DFT results

GGA-PBEsol gives monoclinic La5TlSeS3 in Cm a volume of 26.8 Å³ per atom.
r²SCAN+D3(BJ)-ATM predicts that monoclinic Nb2MoS5Se in Cm has a volume of 19.5 Å³ per atom.
r²SCAN gives monoclinic Cu2GeSe3 in Cc a volume of 21.5 Å³ per atom. When it is measured, the volume is 21.48 Å³/atom (293 K, diffraction).
r²SCAN predicts that monoclinic ordered Sn0.5Si0.4Ge0.1 in Cm has a volume of 27.3 Å³ per atom.